{"formula": "InGa3Al2Sb6", "sg": "Cm", "xc": "PBEsol", "volume [Å³/atom]": 30}
{"formula": "lanthanum niobium sulfide LaNbS4", "sg": "#8", "case": "at 1 GPa", "xc": "PBE+D3(BJ)", "volume [Å³/atom]": 22}
{"formula": "Ge5Sn7", "sg": "P3m1", "xc": "GFN1-xTB (tight binding)", "volume [Å³/atom]": 30}
{"formula": "romarchite (SnO)", "case": "-1.2% biaxial strain in the (001) plane", "experimental value": "unstrained SnO (P4/nmm): volume 17.46 Å³/atom (diffraction)", "xc": "PBE+D3(BJ)", "volume [Å³/atom]": 17}
{"formula": "potassium yttrium aluminum antimonide KYAl2Sb2", "sg": "#25", "case": "at 3 GPa", "xc": "LDA", "volume [Å³/atom]": 25}
{"formula": "Cs2Rb2Cl3Br", "sg": "#99", "case": "+1.6% biaxial strain in the (100) plane", "xc": "PET-MAD-S 1.6 (machine-learned potential)", "volume [Å³/atom]": 35}
{"formula": "Hg3SnSe2Te2", "sg": "Pmmm", "xc": "PET-MAD-S 1.6 (machine-learned potential)", "volume [Å³/atom]": 27}
{"formula": "barium strontium ruthenium oxide BaSrRu2O6", "sg": "#38", "case": "-2.4% biaxial strain in the (001) plane", "xc": "MACE-MPA-0 (machine-learned potential)", "volume [Å³/atom]": 13}
{"formula": "scandium indium aluminum oxide ScIn2AlO6", "sg": "#146", "xc": "PBE", "volume [Å³/atom]": 12}
{"formula": "ScInN2", "sg": "R-3m", "xc": "PBEsol", "volume [Å³/atom]": 12}
{"formula": "W4Se7Te", "sg": "#156", "case": "+3% biaxial strain in the (0001) plane", "xc": "PBE+D3(BJ)", "volume [Å³/atom]": 21}
{"formula": "Fe6PtNi5 intermetallic", "sg": "#123", "case": "-1.6% uniaxial strain along [110]", "xc": "PET-OMat-S (machine-learned potential)", "volume [Å³/atom]": 11}